Computed values

Calculations on geikielite (magnesium metatitanate) with r²SCAN yield a volume of 10.2 Å³/atom. Experiment gives it a volume of 10.26 Å³/atom (diffraction).